At the PBEsol level, half-Heusler LuNiSb (space group F-43m) (at 4 GPa) shows a cell volume per atom of 19.0 Å³ per atom. Measurements on LuNiSb (F-43m) at ambient pressure find a volume of 20.04 Å³/atom (diffraction). According to PBEsol, Ta7Pt (space group I4/mmm) (-0.5% uniaxial strain along [100]) (remark: without LO-TO splitting) has an ω_max(Γ) of 190 cm⁻¹. At the r2SCAN level, AgMgCuSe2 (space group P2/c) shows a density ρ of 5.273 g/cm3, an avg. NN distance rNN of 2.439 Å, a lattice parameter a of 4.946 Å, a lattice parameter b of 6.566 Å, a unit-cell parameter c of 6.857 Å and a conventional-cell β of 90.00 °. According to PBEsol, trigonal ScCsS2O8 (space group No. 164) has a formation energy from the elements of -2.15 eV atom⁻¹. Measurements on ScCsS2O8 (phase not stated) find a formation enthalpy of -2592 kJ/mol. According to SevenNet-0 (machine-learned potential), LiLa2AuO2Te2 (space group P-4m2) has a stiffness matrix element C11 of 98.57 GPa, a stiffness matrix element C12 of 48.52 GPa, a stiffness matrix element C13 of 42.24 GPa, a stiffness matrix element C33 of 69.77 GPa and a stiffness matrix element C44 of -0.90 GPa. According to MGGAC, trigonal Mg2CaP2 (space group No. 164) has a mh* (harmonic average over directions) of 0.430 m_0. At the r2SCAN level, trigonal BiBaAsO6 (space group No. 149) (lattice fixed to that of SrBiAsO6) shows a static εr of 11.5. At the rev-vdW-DF2 level, cubic Ba2Sb (space group No. 225) shows a cell volume per atom of 45.6 Å³ per atom. According to MS-B86bl, MoPt2Cu (space group P4/mmm) has a cell volume per atom of 14.1 Å³ per atom. At the PBEsol level, tetragonal Al2ZnPtCa (space group No. 107) shows a frequency of the lowest Γ-point optical mode (negative values denote imaginary frequencies) of 98.89 cm⁻¹, an e-ph resistivity at 300 K (I ∥ ab) of 12.73 uOhm cm, a phonon contribution to the c-axis resistivity at 300 K of 18.53 uOhm cm, an electron-phonon coupling strength λ of 0.459 and an electronic mean free path ℓ at 300 K of 7.959 nm. At the r2SCAN+D4 level, hexagonal calcia (space group No. 194) (+0.75% (0001) biaxial strain) shows a static εr of 13.0. When unstrained CaO (Fm-3m) is measured, the static permittivity is 11.8 (ceramic, at 1 MHz). At the PET-MAD-S 1.6 (machine-learned potential) level, orthorhombic PdNb2 (space group No. 69) shows a cell volume per atom of 16.9 Å³ per atom. At the PBEsol level, TaRuP (space group F-43m) shows a CBM effective mass of 0.29 m_0. According to r2SCAN, ScPt2Zn3 (space group P6/mmm) (+1% biaxial strain in the (0001) plane, other dimensions held) has a frequency of the lowest Γ-point optical mode (negative values denote imaginary frequencies) of 50.68 cm⁻¹. According to PBEsol, tetragonal Cd2GeSiP4 (space group No. 82) (3 GPa) has a frequency of the lowest Γ-point optical mode (negative values denote imaginary frequencies) of 57.13 cm⁻¹. At the PBEsol level, tetragonal In5P4Sb (space group No. 119) shows a stiffness matrix element C44 of 36.37 GPa, a ν_VRH of 0.298, a HV (empirical estimate) of 4.255 GPa, a polycrystalline P-wave velocity of 4.413 km/s, a vt (polycrystal) of 2.367 km/s and a Debye temperature (elastic) of 262.1 K. At the PBEsol+DMFT level, tetragonal GaNi2Pd (space group No. 123) shows a largest screened d-shell local moment in the paramagnetic phase of 0.266 μ_B, a maximum equal-time d-shell moment of 1.020 μ_B and a quasiparticle mass enhancement of 1.978. At the WC level, hexagonal CoRhTa (space group No. 194) shows a density of electronic states g(E) within roughly 0.2 eV on either side of the Fermi level of 0.937 states/eV per atom. According to rVV10, cubic Cu3ZnO4 (space group No. 221) has a vt (polycrystal) of 2.442 km/s and a Debye temperature (elastic) of 383.3 K. According to revTPSS, hexagonal Ti3C2P (space group No. 194) has a density of electronic states g(E) within roughly 0.4 eV on either side of the Fermi level of 0.379 states/eV per atom. According to r2SCAN, tetragonal Cd4MgS5 (space group No. 119) has a Debye temperature (elastic) of 235.7 K. At the PBEsol level, tetragonal Zn2NaCsP2 (space group No. 99) shows a formation energy from the elements of -0.39 eV atom⁻¹. According to MVS, trigonal Cd5CaAs4 (space group No. 164) (lattice fixed to that of CaMg5As4) has a calculated energy gap of 0.71 eV. According to PBEsol, tetragonal BaCsCl3 (space group No. 127) has a formation energy from the elements of -2.35 eV atom⁻¹. According to r2SCAN, tetragonal GaCd2CuO4 (space group No. 121) has a cell volume per atom of 13.9 Å³ per atom. At the BEEF-vdW level, orthorhombic Al2GaBAs4 (space group No. 25) shows a frequency of the lowest Γ-point optical mode (negative values denote imaginary frequencies) of 72.54 cm⁻¹. At the r2SCAN level, WP2 (space group C2/m) (-1.5% uniaxial strain along [100]) shows a cell volume per atom of 14.6 Å³ per atom. When unstrained WP2 (C2/m) is measured, the volume is 14.60 Å³/atom (diffraction). At the MS2 level, BiSbF6 (space group Amm2) shows a calculated energy gap of 4.32 eV. According to PBEsol, tetragonal SrGeP2 (space group No. 122) has a cell volume per atom of 23.5 Å³ per atom. At the r2SCAN+D4 level, tetragonal ZnCdMg2Te4 (space group No. 82) shows a cell volume per atom of 32.4 Å³ per atom. At the r2SCAN+D3(BJ) level, CdI2-type hafnium(IV) selenide ((0001)-plane biaxial strain: -3.6%, cell clamped out of plane) shows an energy relative to the unstrained structure of 33.33 meV/atom and an average in-plane stress (tensile positive) of -6.337 GPa. At the r2SCAN level, hexagonal ZnCdSSe (space group No. 186) (lattice fixed to that of MgZnSSe) shows a calculated energy gap of 1.88 eV. As measured, Cd0.5Zn0.5S0.5Se0.5 (wurtzite, P63mc) has a band gap of 2.45 eV (film, 300 K, optical transmission).